Relaxed structures from a DFT study of interstitial Si in BN (F-43m)

They can include metastable forms and reference structures, such as a clean host or a free molecule. Learned potentials proposed many of the starting structures, and made any amorphous part.

A periodic cell (B64N64Si), relaxed in r2SCAN with forces of up to 0.57 eV/Å left:
129
Lattice="-7.2194 0 7.2194 0 7.2194 7.2194 -7.2194 7.2194 0" pbc="T T T"
B -1.831 0.159 1.833
B -3.628 1.834 1.807
B -3.614 5.408 1.801
N -2.713 2.721 2.711
N -4.515 4.509 2.702
N -6.338 6.322 2.683
N -8.125 8.17 2.733
B -1.806 1.813 3.616
B -7.22 3.586 3.637
B -3.611 3.617 3.616
B -5.429 5.416 3.591
B -1.805 5.41 3.615
B -7.225 7.215 3.601
B -3.617 7.211 3.599
B -5.421 9.011 3.602
B -7.221 10.821 3.609
N -4.507 2.703 4.506
N -6.31 4.508 4.505
N -2.7 4.513 4.523
N -8.126 6.305 4.504
N -4.517 6.309 4.5
N -9.928 8.105 4.497
N -6.321 8.103 4.497
N -8.124 9.897 4.49
B -7.208 1.84 5.386
B -5.397 3.619 5.409
B -7.215 5.407 5.406
B -3.598 5.428 5.415
B -9.025 7.204 5.406
B -5.421 7.21 5.403
B -10.83 9.001 5.405
B -7.215 8.993 5.4
B -9.019 10.772 5.386
B -5.416 10.808 5.405
B -7.231 12.602 5.42
N -2.761 6.503 6.233
N -8.056 11.543 6.233
N -6.3 2.723 6.301
N -8.121 4.509 6.306
N -4.486 4.513 6.319
N -9.929 6.305 6.307
N -6.311 6.304 6.308
N -11.733 8.108 6.305
N -8.118 8.093 6.304
N -4.537 8.139 6.304
N -9.931 9.883 6.305
N -6.292 9.864 6.293
B -7.169 0.176 7.173
B -9.03 1.848 7.201
B -5.401 1.813 7.213
B -7.21 3.616 7.209
B -9.025 5.408 7.213
B -5.399 5.406 7.211
B -1.822 6.098 7.197
B -10.832 7.205 7.213
B -7.214 7.2 7.215
B -3.662 7.296 7.213
B -9.021 8.976 7.218
B -5.417 9.01 7.211
B -7.185 10.738 7.192
B -10.859 10.754 7.228
B -8.779 11.938 7.532
N -6.208 11.643 8.04
N -8.121 2.721 8.113
N -9.93 4.509 8.114
N -6.309 4.509 8.114
N -11.735 6.306 8.11
N -8.12 6.303 8.116
N -4.487 6.303 8.104
N -9.933 8.093 8.119
N -6.301 8.091 8.118
N -13.497 8.176 8.108
N -2.752 8.196 8.122
N -8.108 9.826 8.132
N -11.753 9.886 8.115
N -4.509 9.918 8.116
N -8.121 13.992 8.076
N -10.031 11.493 8.21
Si -7.458 12.534 8.792
B -7.211 1.832 9.023
B -9.027 3.616 9.025
B -7.215 5.406 9.022
B -12.639 7.217 9.013
B -9.024 7.201 9.024
B -5.401 7.2 9.022
B -10.842 8.988 9.029
B -7.208 8.978 9.028
B -12.633 10.816 9.019
B -5.387 10.806 9.015
B -10.819 12.577 9.011
B -9.058 10.72 9.07
N -8.121 4.51 9.926
N -9.929 6.305 9.924
N -6.31 6.303 9.922
N -11.744 8.1 9.92
N -8.116 8.095 9.932
N -4.508 8.116 9.919
N -13.535 9.93 9.925
N -6.313 9.914 9.922
N -11.737 11.715 9.929
N -9.902 13.525 9.889
N -9.946 9.851 9.957
N -8.194 11.634 10.042
B -7.212 7.206 10.829
B -3.608 7.207 10.814
B -9.029 9.006 10.826
B -5.41 9.017 10.824
B -10.836 10.803 10.829
B -12.632 12.618 10.826
B -9.043 12.609 10.856
N -8.127 6.317 11.738
N -9.934 8.141 11.699
N -6.311 8.12 11.722
N -11.74 9.916 11.721
N -8.117 9.918 11.727
N -13.535 11.723 11.727
N -9.946 11.723 11.734
N -11.73 13.526 11.719
B -5.414 7.212 12.622
B -9.024 7.305 12.569
B -10.838 9.031 12.62
B -9.026 10.828 12.625
B -10.832 12.622 12.625
N -8.107 8.205 13.474
N -9.935 9.939 13.521
N -11.726 11.726 13.51
N -13.553 13.541 13.539
B -10.834 10.831 14.43
B -12.606 12.618 14.411

A periodic cell (B64N64Si, charge +1, net moment 1 μB), relaxed in r2SCAN with forces of up to 0.39 eV/Å left:
129
Lattice="-7.2194 0 7.2194 0 7.2194 7.2194 -7.2194 7.2194 0" pbc="T T T"
B -1.816 0.075 1.767
N -2.706 2.712 2.693
N -4.513 4.51 2.692
N -6.302 6.342 2.726
N -8.125 8.135 2.699
B -5.398 1.803 3.597
B -1.806 1.814 3.602
B -3.603 3.612 3.599
B -5.403 5.408 3.615
B -7.231 7.233 3.619
B -3.614 7.208 3.603
B -5.429 9.014 3.611
B -7.205 3.569 3.658
N -4.5 2.71 4.499
N -6.31 4.507 4.511
N -2.703 4.52 4.497
N -8.128 6.312 4.509
N -4.514 6.307 4.506
N -9.919 8.119 4.495
N -6.328 8.115 4.508
N -8.126 9.927 4.502
B -5.386 0.015 5.384
B -7.203 1.824 5.389
B -3.599 1.805 5.398
B -5.401 3.61 5.409
B -1.801 3.625 5.382
B -7.218 5.41 5.415
B -3.597 5.421 5.403
B -9.027 7.218 5.411
B -5.419 7.212 5.411
B -7.227 9.014 5.402
B -3.617 9.018 5.412
N -2.71 6.403 6.221
N -8.038 11.753 6.195
N -6.305 2.715 6.301
N -8.121 4.51 6.307
N -4.498 4.508 6.322
N -9.928 6.315 6.306
N -6.315 6.31 6.31
N -11.717 8.128 6.297
N -8.125 8.117 6.309
N -4.519 8.116 6.31
N -9.924 9.933 6.318
N -6.319 9.905 6.293
B -1.587 5.753 6.933
B -7.144 0.138 7.147
B -9.019 1.826 7.196
B -5.413 1.803 7.207
B -7.213 3.612 7.209
B -9.023 5.414 7.21
B -5.41 5.405 7.215
B -10.826 7.22 7.205
B -7.22 7.211 7.212
B -3.605 7.226 7.202
B -9.034 9.005 7.213
B -5.414 9.012 7.209
B -10.917 10.742 7.225
B -7.197 10.802 7.162
B -9.072 11.915 7.882
N -6.254 11.668 8.032
N -8.068 13.818 7.988
N -8.118 2.713 8.107
N -9.927 4.513 8.109
N -6.316 4.508 8.115
N -11.732 6.316 8.106
N -8.122 6.314 8.111
N -4.496 6.298 8.108
N -9.935 8.113 8.116
N -6.313 8.114 8.11
N -2.72 8.148 8.1
N -13.504 8.159 8.104
N -11.782 9.872 8.12
N -8.132 9.899 8.12
N -4.507 9.92 8.106
N -10.204 11.446 8.357
Si -7.339 12.598 8.933
B -7.217 1.818 9.013
B -9.022 3.613 9.013
B -5.441 3.593 9.03
B -10.827 5.413 9.012
B -7.217 5.414 9.014
B -12.624 7.232 9.008
B -9.023 7.213 9.015
B -5.406 7.214 9.012
B -10.857 8.98 9.034
B -7.208 9.005 9.021
B -3.61 9.032 9.009
B -5.386 10.803 9.011
B -10.908 12.604 9.078
B -9.078 10.668 9.161
N -8.12 4.514 9.914
N -9.929 6.315 9.913
N -6.309 6.318 9.908
N -11.746 8.102 9.927
N -8.116 8.116 9.914
N -4.5 8.12 9.907
N -13.548 9.92 9.928
N -6.311 9.924 9.914
N -9.911 13.51 9.888
N -9.963 9.831 9.996
N -11.78 11.718 9.969
N -8.198 11.631 10.053
B -7.222 3.612 10.819
B -9.017 5.422 10.81
B -5.423 5.413 10.828
B -7.204 7.226 10.805
B -3.6 7.218 10.81
B -9.027 8.988 10.847
B -10.86 10.806 10.861
B -9.059 12.621 10.875
N -8.106 6.335 11.692
N -9.932 8.126 11.712
N -6.299 8.131 11.706
N -11.748 9.911 11.738
N -8.118 9.912 11.735
N -13.521 11.735 11.706
N -9.949 11.724 11.743
N -11.718 13.539 11.709
B -7.168 5.439 12.566
B -9.019 7.271 12.571
B -12.637 10.825 12.621
B -9.027 10.825 12.635
B -10.833 12.634 12.627
N -8.102 8.179 13.48
N -9.931 9.929 13.524
N -11.726 11.731 13.514
N -13.502 13.565 13.498
B -10.826 10.831 14.427
B -12.6 12.645 14.39

A periodic cell (B64N64Si, charge +2), relaxed in r2SCAN with forces of up to 0.32 eV/Å left:
129
Lattice="-7.2194 0 7.2194 0 7.2194 7.2194 -7.2194 7.2194 0" pbc="T T T"
B -3.628 1.832 1.815
B -1.841 0.143 1.866
N -2.715 2.716 2.709
N -4.518 4.511 2.7
N -8.12 8.162 2.736
N -6.253 6.379 2.764
B -1.813 1.805 3.61
B -3.616 3.603 3.609
B -0.004 3.6 3.602
B -5.379 5.413 3.639
B -1.806 5.404 3.607
B -7.219 7.253 3.646
N -4.513 2.696 4.503
N -6.316 4.512 4.497
N -2.702 4.498 4.517
N -8.122 6.307 4.496
N -4.489 6.308 4.527
N -9.933 8.099 4.493
N -6.31 8.119 4.517
N -8.124 9.884 4.481
B -9.04 10.718 5.346
B -7.204 1.834 5.389
B -9.023 3.616 5.407
B -5.41 3.604 5.402
B -7.219 5.408 5.412
B -3.602 5.405 5.416
B -9.032 7.203 5.407
B -5.412 7.214 5.419
B -10.845 8.98 5.393
B -7.215 8.995 5.405
B -5.412 10.816 5.405
B -7.224 12.61 5.401
N -8.083 11.51 6.235
N -6.307 2.716 6.301
N -8.121 4.51 6.307
N -4.498 4.497 6.314
N -9.931 6.305 6.305
N -6.309 6.305 6.308
N -2.749 6.493 6.262
N -11.742 8.099 6.303
N -8.12 8.095 6.303
N -4.527 8.142 6.311
N -9.946 9.858 6.291
N -6.297 9.876 6.3
B -7.151 0.148 7.177
B -9.025 1.85 7.212
B -5.409 1.805 7.206
B -10.83 3.615 7.214
B -7.213 3.616 7.21
B -9.025 5.41 7.213
B -5.411 5.403 7.212
B -1.786 6.128 7.235
B -10.831 7.203 7.206
B -7.217 7.198 7.215
B -3.664 7.298 7.227
B -9.033 8.965 7.205
B -5.413 9.009 7.218
B -10.895 10.714 7.2
B -7.179 10.697 7.19
B -9.05 11.921 7.204
N -6.285 11.667 8.037
N -8.118 2.721 8.118
N -9.929 4.51 8.115
N -6.31 4.507 8.115
N -11.74 6.308 8.114
N -8.121 6.304 8.116
N -4.494 6.306 8.103
N -9.934 8.095 8.117
N -6.309 8.098 8.116
N -13.5 8.164 8.117
N -2.734 8.183 8.13
N -11.758 9.881 8.113
N -8.114 9.858 8.123
N -4.516 9.927 8.117
N -8.083 13.874 8.144
N -10.012 11.498 8.161
B -7.21 1.836 9.027
B -9.027 3.616 9.025
B -5.418 3.599 9.016
B -10.825 5.409 9.018
B -7.219 5.406 9.019
B -9.024 7.198 9.021
B -5.412 7.205 9.024
B -12.592 7.254 9.02
B -10.834 8.995 9.024
B -7.21 8.978 9.028
B -5.393 10.796 9.026
B -10.84 12.605 9.015
Si -7.232 12.663 9.004
B -9.052 10.694 9.06
N -8.121 4.508 9.926
N -9.928 6.306 9.926
N -6.315 6.305 9.92
N -11.72 8.119 9.928
N -8.12 8.098 9.927
N -4.516 8.117 9.918
N -13.531 9.931 9.926
N -9.937 9.874 9.941
N -6.318 9.915 9.917
N -11.732 11.719 9.919
N -8.2 11.668 9.948
N -9.916 13.532 9.893
B -5.418 5.406 10.822
B -10.819 7.215 10.827
B -7.213 7.206 10.825
B -3.623 7.211 10.819
B -12.63 9.024 10.828
B -9.021 9.009 10.824
B -5.412 9.012 10.826
B -10.834 10.816 10.827
B -7.211 10.796 10.843
B -9.061 12.631 10.846
N -8.132 6.309 11.74
N -9.925 8.144 11.708
N -6.317 8.118 11.72
N -11.733 9.927 11.723
N -8.118 9.928 11.718
N -13.539 11.72 11.727
N -9.939 11.729 11.725
N -11.736 13.526 11.718
B -5.418 7.212 12.614
B -9.011 7.301 12.573
B -10.831 9.04 12.626
B -10.833 12.629 12.624
N -8.105 8.185 13.5
N -9.928 9.94 13.527
N -11.73 11.728 13.516
N -13.559 13.535 13.538
B -12.61 12.631 14.395

A periodic cell (B64N64Si, charge +4), relaxed in r2SCAN with forces of up to 0.61 eV/Å left:
129
Lattice="-7.2194 0 7.2194 0 7.2194 7.2194 -7.2194 7.2194 0" pbc="T T T"
B -3.602 3.619 0.016
B -5.386 5.404 0.017
B -1.821 1.819 0.065
B -7.186 7.184 0.064
B -3.584 1.809 1.817
B -5.386 3.619 1.801
B -1.79 3.596 1.813
B -7.196 5.421 1.817
B -3.637 5.368 1.764
B -9.001 7.223 1.829
B -5.408 7.216 1.813
B -7.201 9.024 1.827
N -2.685 2.71 2.715
N -4.485 4.52 2.714
N -6.295 6.321 2.714
N -8.099 8.125 2.717
B -5.338 1.818 3.58
B -3.588 3.597 3.611
B -7.187 3.667 3.58
B -1.78 5.26 3.618
B -9.002 5.433 3.618
B -5.408 5.418 3.611
B -10.792 7.222 3.619
B -7.202 7.225 3.622
B -3.744 7.224 3.618
B -8.999 9.023 3.622
B -5.414 9.035 3.626
B -7.189 10.81 3.627
N -4.487 2.713 4.517
N -6.292 4.518 4.517
N -2.687 4.503 4.523
N -8.099 6.322 4.52
N -4.502 6.318 4.523
N -9.902 8.125 4.519
N -6.296 8.128 4.522
N -8.097 9.928 4.523
Si -7.181 1.823 5.439
B -9.042 3.667 5.435
B -5.354 3.651 5.422
B -10.805 5.42 5.426
B -7.199 5.431 5.42
B -3.594 5.411 5.434
B -12.557 7.182 5.435
B -8.999 7.226 5.419
B -5.413 7.23 5.43
B -10.794 9.025 5.42
B -7.197 9.027 5.423
B -8.995 10.811 5.43
B -3.65 9.083 5.48
B -7.141 12.574 5.48
B -1.813 7.191 5.572
N -8.101 4.518 6.325
N -4.477 4.528 6.325
N -9.904 6.32 6.323
N -6.293 6.324 6.324
N -2.7 6.305 6.341
N -11.706 8.123 6.325
N -8.096 8.128 6.323
N -4.488 8.128 6.324
N -9.9 9.931 6.324
N -6.293 9.932 6.327
N -8.096 11.735 6.324
N -6.228 2.777 6.391
B -9.01 5.416 7.211
B -5.39 5.428 7.231
B -10.808 7.215 7.212
B -7.189 7.23 7.206
B -8.994 9.036 7.206
B -5.393 9.04 7.229
B -10.796 10.835 7.231
B -7.184 10.832 7.23
B -7.198 3.653 7.267
B -3.601 7.228 7.252
B -12.572 9.026 7.267
B -8.996 12.624 7.251
N -8.1 2.714 8.131
N -9.905 4.519 8.134
N -6.295 4.53 8.144
N -11.704 6.319 8.134
N -8.095 6.317 8.112
N -4.489 6.324 8.13
N -13.512 8.124 8.131
N -9.907 8.13 8.113
N -6.296 8.129 8.132
N -2.696 8.127 8.142
N -11.694 9.929 8.144
N -8.097 9.928 8.132
N -4.489 9.933 8.13
N -9.9 11.736 8.13
N -6.292 11.735 8.13
N -8.097 13.529 8.142
B -9.002 7.222 8.873
B -7.188 5.413 9.027
B -5.368 7.229 9.02
B -10.812 9.037 9.028
B -7.141 9.083 8.973
B -12.609 10.835 9.043
B -8.996 10.856 9.02
B -10.801 12.642 9.038
N -8.094 4.501 9.931
N -6.276 6.305 9.919
N -11.723 8.13 9.931
N -4.476 8.128 9.923
N -13.513 9.931 9.937
N -9.919 9.948 9.919
N -6.294 9.93 9.93
N -11.708 11.736 9.938
N -8.097 11.748 9.924
N -9.902 13.542 9.936
N -9.879 6.345 9.957
N -8.127 8.097 9.961
B -9.011 7.213 10.825
B -7.046 7.189 10.808
B -9.035 9.178 10.808
B -10.82 10.856 10.844
B -12.587 12.623 10.845
N -8.126 6.345 11.712
N -9.878 8.098 11.713
N -6.22 8.069 11.685
N -11.707 9.928 11.741
N -8.154 10.004 11.686
N -13.515 11.736 11.742
N -9.915 11.748 11.741
N -11.695 13.529 11.742
B -12.612 10.831 12.656
N -9.908 9.928 13.545
N -11.71 11.734 13.548
N -13.515 13.534 13.544
N -8.153 8.071 13.617

A periodic cell (B64N64Si, charge -1, net moment 1 μB), relaxed in r2SCAN with forces of up to 0.22 eV/Å left:
129
Lattice="-7.2194 0 7.2194 0 7.2194 7.2194 -7.2194 7.2194 0" pbc="T T T"
B -5.428 7.218 1.789
N -2.705 2.706 2.688
N -4.517 4.51 2.688
N -6.331 6.329 2.711
N -8.123 8.124 2.689
B -1.802 1.801 3.595
B -3.605 3.611 3.595
B -5.426 5.409 3.598
B -10.814 7.211 3.605
B -7.232 7.217 3.606
B -3.62 7.212 3.597
B -5.429 9.009 3.608
B -7.203 3.56 3.698
B -9.044 5.376 3.677
N -4.495 2.709 4.498
N -6.294 4.503 4.531
N -2.704 4.519 4.486
N -8.125 6.312 4.527
N -4.523 6.31 4.492
N -9.918 8.122 4.502
N -6.329 8.112 4.506
N -8.125 9.922 4.494
B -5.381 0.008 5.381
B -7.205 1.823 5.389
B -5.388 3.618 5.416
B -1.792 3.636 5.392
B -7.212 5.409 5.419
B -3.596 5.428 5.392
B -9.022 7.218 5.413
B -5.42 7.211 5.406
B -10.807 9.035 5.406
B -7.226 9.017 5.403
B -3.618 9.014 5.405
B -5.423 10.822 5.401
N -2.713 6.407 6.185
N -8.044 11.767 6.174
N -6.298 2.717 6.301
N -8.121 4.506 6.313
N -4.492 4.514 6.316
N -9.928 6.314 6.312
N -6.313 6.31 6.314
N -11.711 8.13 6.296
N -8.123 8.116 6.31
N -4.521 8.115 6.302
N -9.914 9.939 6.319
N -6.324 9.909 6.29
B -1.603 5.72 6.92
B -7.12 0.154 7.109
B -5.405 1.808 7.212
B -7.209 3.607 7.209
B -9.024 5.412 7.212
B -5.399 5.405 7.215
B -10.829 7.221 7.211
B -7.215 7.215 7.213
B -3.593 7.208 7.19
B -9.024 9.02 7.222
B -5.418 9.014 7.203
B -10.892 10.762 7.245
B -7.238 10.829 7.175
B -3.615 10.824 7.209
N -8.02 13.858 7.902
N -6.269 11.674 8.043
N -8.118 2.707 8.105
N -9.929 4.509 8.109
N -6.313 4.505 8.115
N -11.737 6.314 8.106
N -8.12 6.313 8.111
N -4.492 6.294 8.107
N -9.932 8.114 8.116
N -6.306 8.11 8.111
N -2.716 8.132 8.089
N -13.495 8.167 8.093
N -11.782 9.87 8.12
N -8.121 9.889 8.118
N -4.51 9.915 8.106
B -9.132 12.179 8.107
N -10.236 11.427 8.349
B -1.792 7.242 8.949
Si -7.497 12.546 8.908
B -7.214 1.805 9.008
B -9.022 3.607 9.01
B -10.836 5.413 9.011
B -7.212 5.412 9.013
B -9.024 7.219 9.014
B -5.394 7.207 9.007
B -10.847 8.996 9.038
B -7.215 9.012 9.013
B -3.605 9.017 9.001
B -12.651 10.809 9.031
B -5.407 10.813 9.006
B -9.039 10.751 9.094
B -10.89 12.575 9.07
N -8.118 4.51 9.909
N -9.93 6.315 9.908
N -6.305 6.315 9.906
N -11.751 8.101 9.923
N -8.115 8.117 9.913
N -4.494 8.113 9.909
N -13.549 9.916 9.924
N -6.308 9.917 9.922
N -9.92 13.51 9.932
N -9.946 9.845 9.989
N -11.786 11.714 9.978
N -8.154 11.59 10.174
B -7.219 3.607 10.82
B -9.017 5.421 10.808
B -7.203 7.227 10.8
B -9.03 9.001 10.841
B -5.395 9.021 10.81
B -12.636 12.626 10.831
B -10.849 10.799 10.852
N -8.104 6.337 11.678
N -9.934 8.128 11.702
N -6.293 8.129 11.702
N -11.749 9.907 11.735
N -13.519 11.733 11.698
N -11.717 13.538 11.715
N -8.114 9.893 11.756
N -9.957 11.713 11.763
B -7.175 5.43 12.563
B -9.021 7.267 12.562
B -9.027 10.814 12.639
B -10.838 12.626 12.633
N -8.096 8.19 13.459
N -9.935 9.923 13.527
N -11.733 11.727 13.52
N -13.49 13.567 13.48
B -9.017 9.033 14.409
B -12.623 12.639 14.403

A periodic cell (B64N64Si, charge +1, net moment 1 μB), relaxed in r2SCAN with forces of up to 0.41 eV/Å left:
129
Lattice="-7.2194 0 7.2194 0 7.2194 7.2194 -7.2194 7.2194 0" pbc="T T T"
B -1.818 1.865 0.174
B -7.139 7.186 0.174
B -3.607 1.821 1.841
B -5.389 3.616 1.802
B -7.184 5.397 1.841
B -9.006 7.218 1.855
N -2.692 2.724 2.722
N -4.489 4.517 2.703
N -6.281 6.313 2.722
N -8.096 8.128 2.724
B -5.37 1.808 3.589
B -7.197 3.634 3.589
B -3.591 3.624 3.616
B -9.003 5.416 3.615
B -5.382 5.415 3.616
B -10.809 7.221 3.616
B -7.189 7.219 3.621
B -9.004 9.036 3.62
N -4.495 2.711 4.511
N -6.294 4.51 4.511
N -2.675 4.535 4.506
N -8.099 6.317 4.511
N -4.47 6.33 4.505
N -9.907 8.126 4.511
N -6.286 8.127 4.51
N -8.098 9.938 4.511
B -9.032 3.639 5.408
B -5.386 3.619 5.416
B -10.811 5.413 5.41
B -7.194 5.418 5.411
B -3.569 5.437 5.413
B -12.585 7.192 5.408
B -9.001 7.223 5.412
B -5.382 7.223 5.409
B -10.807 9.029 5.411
B -7.193 9.031 5.41
B -9.002 10.843 5.409
B -1.751 7.253 6.091
N -6.286 2.719 6.338
N -8.104 4.511 6.306
N -4.478 4.527 6.305
N -9.907 6.317 6.305
N -6.287 6.32 6.305
N -11.713 8.12 6.307
N -8.097 8.128 6.305
N -4.471 8.121 6.31
N -9.905 9.937 6.305
N -6.289 9.936 6.306
N -8.103 11.753 6.31
N -2.716 6.289 6.475
B -10.813 3.61 7.217
B -7.201 3.627 7.232
B -12.614 5.41 7.218
B -9.007 5.415 7.207
B -5.39 5.419 7.21
B -10.809 7.217 7.207
B -7.192 7.224 7.202
B -12.598 9.023 7.232
B -9 9.032 7.202
B -5.386 9.035 7.208
B -10.805 10.834 7.211
B -7.189 10.838 7.209
B -3.634 7.236 7.295
B -8.988 12.591 7.295
N -9.908 4.508 8.108
N -6.291 4.513 8.105
N -11.715 6.316 8.108
N -8.097 6.314 8.094
N -4.502 6.318 8.134
N -9.91 8.127 8.095
N -6.283 8.13 8.097
N -11.711 9.933 8.104
N -8.095 9.941 8.098
N -4.491 9.932 8.121
N -9.905 11.722 8.133
N -6.292 11.734 8.121
N -8.101 2.753 8.175
N -13.472 8.123 8.176
N -2.724 8.141 8.198
N -8.082 13.5 8.199
B -9.004 3.626 9.037
B -10.814 5.41 8.998
B -7.191 5.406 8.99
B -12.598 7.22 9.036
B -9.005 7.219 8.976
B -5.385 7.223 9.005
B -10.819 9.033 8.99
B -7.185 9.039 8.983
B -12.612 10.832 9.016
B -9.001 10.84 9.005
B -10.81 12.633 9.034
B -14.406 9.038 9.06
N -8.087 8.137 9.848
N -8.1 4.497 9.891
N -9.914 6.31 9.875
N -6.259 6.299 9.857
N -11.727 8.124 9.891
N -4.492 8.128 9.926
N -13.507 9.937 9.932
N -6.294 9.929 9.919
N -9.925 9.964 9.857
N -11.712 11.732 9.918
N -8.096 11.732 9.926
N -9.91 13.535 9.94
B -7.135 7.178 10.703
B -9.046 9.089 10.703
B -9 5.379 10.751
B -10.845 7.224 10.75
B -12.61 9.027 10.822
B -14.417 10.833 10.822
B -10.814 10.839 10.813
B -12.605 12.629 10.814
N -8.031 6.232 11.515
N -9.992 8.193 11.515
N -6.226 8.042 11.653
N -11.707 9.933 11.72
N -8.182 9.998 11.654
N -13.511 11.736 11.721
N -9.92 11.74 11.729
N -11.704 13.523 11.729
B -8.78 7.445 11.887
B -7.203 5.419 12.602
Si -7.345 8.879 12.614
B -10.806 9.021 12.602
B -12.61 10.833 12.623
N -9.89 9.904 13.538
N -11.713 11.731 13.529
N -13.539 13.553 13.538
N -8.09 8.133 13.972

A periodic cell (B64N64Si, charge +2), relaxed in r2SCAN with forces of up to 0.41 eV/Å left:
129
Lattice="-7.2194 0 7.2194 0 7.2194 7.2194 -7.2194 7.2194 0" pbc="T T T"
B -1.818 1.817 0.087
B -7.188 7.186 0.087
B -3.586 1.81 1.815
B -5.388 3.616 1.806
B -7.195 5.42 1.815
B -3.604 5.401 1.798
B -9.005 7.219 1.828
N -2.687 2.711 2.714
N -4.496 4.51 2.708
N -6.293 6.319 2.713
N -8.101 8.123 2.717
B -5.314 1.816 3.583
B -3.59 3.61 3.613
B -7.188 3.692 3.583
B -9.007 5.433 3.614
B -5.395 5.416 3.614
B -1.816 5.364 3.585
B -10.792 7.218 3.615
B -7.198 7.221 3.618
B -3.64 7.189 3.587
B -9.002 9.026 3.618
N -4.479 2.711 4.513
N -6.293 4.526 4.513
N -2.692 4.507 4.515
N -8.102 6.322 4.517
N -4.498 6.312 4.515
N -9.902 8.123 4.517
N -6.295 8.125 4.518
N -8.099 9.93 4.519
B -5.392 3.613 5.415
B -9.037 3.691 5.433
B -10.805 5.418 5.426
B -7.199 5.428 5.421
B -3.608 5.396 5.416
B -12.533 7.186 5.434
B -9.003 7.222 5.423
B -5.4 7.222 5.419
B -10.797 9.024 5.421
B -7.2 9.024 5.421
B -3.607 9.053 5.449
B -9.003 10.824 5.418
B -7.17 12.616 5.452
B -1.818 7.182 5.642
N -6.298 2.707 6.32
N -8.106 4.527 6.326
N -4.498 4.507 6.318
N -9.906 6.319 6.325
N -6.296 6.323 6.323
N -11.699 8.118 6.326
N -8.1 8.124 6.324
N -4.488 8.125 6.322
N -9.902 9.928 6.322
N -6.297 9.928 6.322
N -8.099 11.735 6.322
N -2.719 6.285 6.353
B -10.815 3.616 7.232
B -7.206 3.613 7.228
B -12.607 5.409 7.234
B -9.008 5.417 7.226
B -5.401 5.412 7.22
B -10.808 7.217 7.225
B -7.202 7.222 7.221
B -12.612 9.019 7.228
B -9.004 9.022 7.221
B -5.395 9.034 7.226
B -10.812 10.824 7.22
B -7.19 10.829 7.228
B -3.612 7.224 7.251
B -9 12.612 7.251
N -8.105 2.713 8.14
N -9.91 4.51 8.124
N -6.302 4.507 8.12
N -11.713 6.315 8.125
N -8.103 6.312 8.121
N -4.494 6.313 8.124
N -13.512 8.118 8.139
N -9.913 8.12 8.122
N -6.297 8.125 8.132
N -11.718 9.923 8.12
N -8.101 9.928 8.131
N -4.492 9.929 8.126
N -9.91 11.73 8.123
N -6.295 11.732 8.127
N -2.708 8.123 8.152
N -8.101 13.516 8.152
B -9.009 3.609 9.033
B -7.204 5.397 9.012
B -12.615 7.217 9.032
B -9.035 7.19 8.98
B -5.369 7.223 9.009
B -14.419 9.025 9.043
B -10.829 9.021 9.012
B -7.172 9.053 9.014
B -12.62 10.824 9.027
B -9.001 10.857 9.009
B -10.808 12.635 9.032
N -8.103 4.507 9.925
N -9.923 6.302 9.916
N -6.265 6.285 9.9
N -11.715 8.12 9.926
N -8.137 8.093 9.896
N -4.465 8.123 9.91
N -13.516 9.928 9.936
N -6.295 9.929 9.939
N -9.939 9.96 9.899
N -11.715 11.73 9.928
N -8.101 11.759 9.91
N -9.906 13.538 9.931
B -6.976 7.177 10.806
B -12.619 9.023 10.836
B -9.038 9.254 10.797
B -14.421 10.824 10.836
B -10.831 10.857 10.839
B -12.587 12.612 10.84
B -8.492 7.739 11.347
N -8.131 6.284 11.704
N -9.941 8.089 11.706
N -6.111 8.05 11.666
N -11.707 9.928 11.737
N -8.171 10.116 11.665
N -13.516 11.736 11.739
N -9.928 11.758 11.738
N -11.685 13.515 11.738
Si -7.337 8.889 12.501
B -12.613 10.829 12.651
N -9.898 9.928 13.543
N -11.711 11.732 13.544
N -13.514 13.544 13.544
N -8.172 8.051 13.726
